First-principles data

PBE+D3(BJ) run on hexagonal ordered W₀.₅Mo₀.₅S₂ (space group P6̄m2, No. 187), tantalum on the tungsten site, 1 in 4 finished: substitution energy = -0.62 eV
r2SCAN+D3(BJ)-ATM run on SnC (space group P63mc), neutral Sn vacancy (site 4 of 4), 48-atom cell finished: largest on-site spin moment = 0.627 Bohr magnetons
RPBE run on FeCo₂O₄ spinel (remark: doubtful: it includes the strain energy of another functional's geometry) finished: formation energy per atom = -0.93 eV atom⁻¹
r2SCAN+rVV10 run on trigonal ordered W₀.₅Mo₀.₅SeTe (space group P3m1, No. 156), neutral antisite tellurium on the selenium sublattice (site 1 of 4), 48-atom cell finished: avg. 1NN radial relaxation around the defect (+ outward, − inward) = 0.063 Å, greatest distance moved by any host atom = 0.068 Å
PBEsol run on NaGaSi₂O₆ clinopyroxene finished: cell parameter a = 9.606 Å, b lattice parameter = 8.724 Å, cell length c = 5.294 Å; vs measured: a = 9.553, b = 8.698, c = 5.268 Å (clinopyroxene (beta, low-density form), single crystal, 295 K, single-crystal XRD, on the paper's own axes)
vdW-DF2 run on hexagonal HfN (space group P6₃/mmc, No. 194), (101̄0) surface plane, 5.5 Å film finished: electronic density of states near the Fermi level (within about 0.2 eV) = 0.246 states/eV per atom
LDA run on tetragonal Pb₂SnSe₂Te (space group I4/mmm, No. 139) finished: cell parameter a = 4.305 Å, cell length c = 18.27 Å, ρ_calc = 8.028 g/cm^3, mean distance to the closest neighbouring atom = 2.996 Å, minimum distance between any two atoms = 2.960 Å
r²SCAN run on Heusler ScCu₂In (space group Fm3̄m, No. 225), lead on the indium site, 1 in 8 finished: electronic density of states near the Fermi level (within about 0.4 eV) = 0.305 states/eV per atom
PBE run on CrB-type NiB, (001) surface plane, 5.9 Å film finished: electronic density of states near the Fermi level (within about 0.2 eV) = 0.322 states/eV per atom
PET-MAD-S 1.6 (machine-learned potential) run on orthorhombic PtGe, (001) surface plane, 9.1 Å film finished: E_surf = 1.14 J/m²
PET-MAD-S 1.6 (machine-learned potential) run on tetragonal ordered Mg₀.₅Zn₀.₅O (space group P4/mmm, No. 123), neutral antisite magnesium on the zinc sublattice, under -0.75% of biaxial strain in the (001) plane, 32-atom cell, from the pure elements finished: defect formation energy = -2.83 eV
PBE run on cubic Ba₂TiSnO₆ (space group Fm3̄m, No. 225), gallium on the tin site, 1 in 4 finished: substitution energy = 1.34 eV
MACE-MPA-0 (machine-learned potential) run on tetragonal RbTlO (space group P4/nmm, No. 129), phosphorus on the oxygen site, 1 in 8 finished: substitution energy = 3.95 eV
WC run on monoclinic PdAs₂ (space group C2/c, No. 15) (remark: doubtful: it includes the strain energy of another functional's geometry) finished: formation energy per atom = -0.27 eV atom⁻¹
r2SCAN+D3(BJ) run on hexagonal TaMoS₂Se₂ (space group P6̄m2, No. 187), phosphorus on the sulfur site, 1 in 8 finished: substitution energy = 2.18 eV
r²SCAN run on rhombohedral CdGeSe₂ (space group R3m, No. 160) (remark: doubtful: it includes the strain energy of another functional's geometry) finished: formation energy per atom = -0.25 eV atom⁻¹
r²SCAN run on alpha-Ge₃N₄, sulfur on the nitrogen site (site 3 of 4), 1 in 16 finished: total magnetization of the cell = 0.999 Bohr magnetons, largest on-site spin moment = 0.271 Bohr magnetons
PBE run on orthorhombic CoNiSi₄ (space group Imma, No. 74), neutral nickel monovacancy (site 2 of 2), 24-atom cell finished: avg. 1NN radial relaxation around the defect (+ outward, − inward) = -0.044 Å, greatest distance moved by any host atom = 0.241 Å
MACE-MPA-0 (machine-learned potential) run on monoclinic ordered W₀.₂Mo₀.₈ (space group C2/m, No. 12), (100) surface plane, 12.9 Å film finished: E_surf = 3.15 J/m²
PBE+D3(BJ) run on hexagonal K₂Pb₃C₃O₉F₂ (space group P6₃/mmc, No. 194) finished: computed E_gap = 3.37 eV; vs measured: optical gap 4.32 eV (powder, UV-vis diffuse reflectance)
PET-OMAD-S (machine-learned potential) run on tetragonal Hf₅CN₄ (space group I4/m, No. 87), (110) surface plane, 20.4 Å film finished: E_surf = 2.16 J/m²
PBE run on MoSi2-type FeAl2 (space group I4/mmm), (110) surface, 10.5 Å film (remark: doubtful: it includes the strain energy of another functional's geometry) finished: E_surf = 1.87 J/m²
PET-OMat-S+D3(BJ) (machine-learned potential) run on orthorhombic GaSBr (space group Pmmn, No. 59) finished: formation energy per atom = -0.82 eV atom⁻¹
r²SCAN run on monoclinic Ti₂IrNiSi₂ (space group P2₁/m, No. 11) finished: electronic density of states near the Fermi level (within about 0.4 eV) = 0.612 states/eV per atom
PBEsol run on tetragonal CsY₂CAs (space group P4mm, No. 99) finished: cell parameter a = 4.753 Å, cell length c = 7.437 Å
LDA run on Ga2Al2P3Sb (space group R3m) finished: cell parameter a = 3.947 Å, cell length c = 38.85 Å
LDA run on rock-salt BaS (space group Fm3̄m, No. 225), (110) surface plane, 8.9 Å film finished: electron affinity (EA) = 2.16 eV; vs measured: BaS (cubic, Fm-3m): electron affinity 0.84 eV (800 K)
HSE06@PBE run on monoclinic WSSe (space group C2/m, No. 12) finished: computed direct gap E_g,dir = 1.843 eV; vs measured: WSSe (alloy, P63/mmc): optical gap 1.77 eV (1 layer, micro-photoluminescence peak)
PBE0@PBE run on tetragonal HfO₂ (space group P4₂/nmc, No. 137), (100) surface plane, 10.8 Å film finished: electron affinity (EA) = 1.13 eV; vs measured: HfO2 (phase not stated): electron affinity 2.5 eV
PBE run on hexagonal BaSi₂ (space group P6/mmm, No. 191), neutral barium monovacancy, 36-atom cell finished: electronic density of states near the Fermi level (within about 0.4 eV) = 0.551 states/eV per atom
LDA run on tetragonal MnCrFe₈B₄Si₂ (space group I4/m, No. 87) (remark: doubtful: it includes the strain energy of another functional's geometry) finished: formation energy per atom = -0.43 eV atom⁻¹
PBEsol run on orthorhombic SnS (space group Pnma, No. 62), (010) surface plane, 10.0 Å film finished: E_surf = 0.47 J/m²